DFT results

At the DFT-r2SCAN level, the (010) surface plane of monoclinic MgSc2GeO6 (space group P21/c, monoclinic) (8.0 Å slab) shows an IP of 6.58 eV.
According to DFT-PBE, a (100)-oriented film of Ga2Al2P3Cl3 (≈10-Å-thick layer with the outermost P substituted by As, indices in the ordered crystal's lattice basis) has an IP of 5.34 eV.
At the DFT-r2SCAN level, the (11-20) surface plane of delafossite CuInO2 (8.4 Å slab) shows an IP of 4.47 eV.
At the HSE06@PBE level, the (110) surface plane of tetragonal GeSe2 (space group I-42d, tetragonal) (6.4 Å slab) shows an IP of 6.30 eV.
At the HSE06@PBE level, the (11-20) surface plane of rhombohedral ordered LiTa0.5Nb0.5O3 (space group R-3, rhombohedral) (5.2 Å slab) shows an IP of 8.08 eV.
According to r²SCAN+rVV10, the (11-20) surface of PbSnSSe (space group R3m) (6.4 Å film) has an IP of 4.50 eV.
According to DFT-r2SCAN, the (001) surface plane of diamond cubic Si (space group Fd-3m, cubic) (hydrogen-terminated film, 12.2 Å thick) has an IP of 5.13 eV.
At the DFT-r2SCAN level, the (10-10) surface of wurtzite SiGe (space group P63mc) (13.6 Å film, hydrogen-capped) shows an IP of 4.44 eV.
At the rev-vdW-DF2 level, a two-dimensional crystal of rhombohedral GeSb2S2Te2 (space group R3m, rhombohedral) (1 ML) (remark: doubtful) shows an IP of 5.34 eV.
At the DFT-HSE06 level, the (11-20) surface plane of trigonal ordered In0.5Ga0.5As (space group P3m1, trigonal) (8.3 Å slab) shows an IP of 5.49 eV.
At the DFT (LDA) level, the (100) surface plane of tetragonal ordered Ga0.5Al0.5P (space group P-4m2, tetragonal) (5.8 Å slab) shows an IP of 5.70 eV.
According to SCAN, the (100) surface plane of orthorhombic Si3Ge2Sn (space group Imm2, orthorhombic) (hydrogen-terminated film, 4.1 Å thick) has an IP of 5.03 eV.
According to BLYP, the (11-20) surface plane of trigonal lutetium yttrium oxide (LuYO3) (space group P3m1, trigonal) (5.4 Å slab) has an IP of 3.82 eV.
At the PBEsol+D3 level, the (010) surface plane of orthorhombic lithium carbide (LiC) (space group Immm, orthorhombic) (16.9 Å slab) shows an IP of 6.13 eV.
At the DFT-PBEsol level, the (11-20) surface of Sn2SeTe (space group R-3m) (4.3 Å film) shows an IP of 4.74 eV.
At the HSE06@PBE level, the (11-20) surface plane of CuPt-ordered GaP0.5As0.5 (4.0 Å slab) shows an IP of 5.36 eV.
According to DFT-PBE, the (100) surface plane of monoclinic ordered In0.4Ga0.6As (space group C2, monoclinic) (13.8 Å slab) has an IP of 4.66 eV.
According to optB86b-vdW, a two-dimensional crystal of trigonal ordered In0.5Ga0.5Se (space group P3m1, trigonal) (N = 4 layers) (remark: doubtful) has an IP of 5.74 eV.
At the DFT-HSE06 level, the (11-20) surface plane of trigonal In2GaAsSb2 (space group P3m1, trigonal) (8.8 Å slab) shows an IP of 5.05 eV.
According to DFT-PBEsol, the (11-20) surface of Cd5S4Se (space group R3m) (8.3 Å film) has an IP of 5.93 eV.
Measurements on the (110) surface of InAs (F-43m) find an ionisation energy of 5.42 eV ((110) face). According to HSE06+D3(BJ), the (110) surface plane of ZB InAs (10.9 Å slab) has an IP of 5.24 eV.
At the PBEsol+D3 level, the (100) surface plane of tetragonal ordered Mg0.2Zn0.8S (space group I-4, tetragonal) (17.1 Å slab) shows an IP of 5.89 eV.
According to DFT-PBE, the (11-20) surface of LiCuCl2 (space group P3m1) (3.9 Å film) has an IP of 5.12 eV.
According to DFT-PBEsol, the (001) surface of NaH (space group Fm-3m) (7.2 Å film) has an IP of 4.11 eV.